{"formula": "half-Heusler CdLiSb", "xc": "HSE06", "theoretical least direct gap [eV]": 0.98}
{"formula": "HgLi2SnTe4", "sg": "I-42m, #121", "xc": "HSE06", "theoretical least direct gap [eV]": 1.24, "theoretical band gap with spin-orbit coupling [eV]": 0.96}
{"formula": "fergusonite GdNbO4", "xc": "HSE06", "theoretical least direct gap [eV]": 5.38, "measured": "band gap = 4.93 eV (monoclinic fergusonite, powder, UV-vis diffuse reflectance)"}
{"formula": "YAl3N4", "sg": "P-43m", "xc": "HSE06", "theoretical least direct gap [eV]": 4.40}
{"formula": "rock-salt PbSe", "sg": "Fm-3m, #225", "xc": "HSE06", "theoretical least direct gap [eV]": 0.73, "measured": "smallest direct gap = 0.29 eV (rocksalt, 300 K, direct)"}
{"formula": "C3H5NS2", "sg": "P-1, #2", "xc": "HSE06", "theoretical least direct gap [eV]": 3.82}
{"formula": "As2Ba2Ca2O", "sg": "I4/mmm, #139", "xc": "HSE06", "theoretical least direct gap [eV]": 1.12}
{"formula": "C7H2N2S2F3", "sg": "P-1, #2", "xc": "HSE06+D3", "theoretical least direct gap [eV]": 1.92, "density [g/cm³]": 1.90, "energy above competing phases [meV/atom]": 365}
{"formula": "Li3SeF", "sg": "Pm-3m", "xc": "HSE06", "theoretical least direct gap [eV]": 5.12, "theoretical band gap with spin-orbit coupling [eV]": 5.01}
{"formula": "Rb2Te", "sg": "P63/mmc, #194", "xc": "HSE06", "theoretical least direct gap [eV]": 2.18}
{"formula": "Ga2STe2", "sg": "Imm2, #44", "xc": "HSE06", "theoretical least direct gap [eV]": 2.43}
{"formula": "Hg2Se4Sn", "sg": "I-4, #82", "xc": "HSE06", "theoretical least direct gap [eV]": 1.01}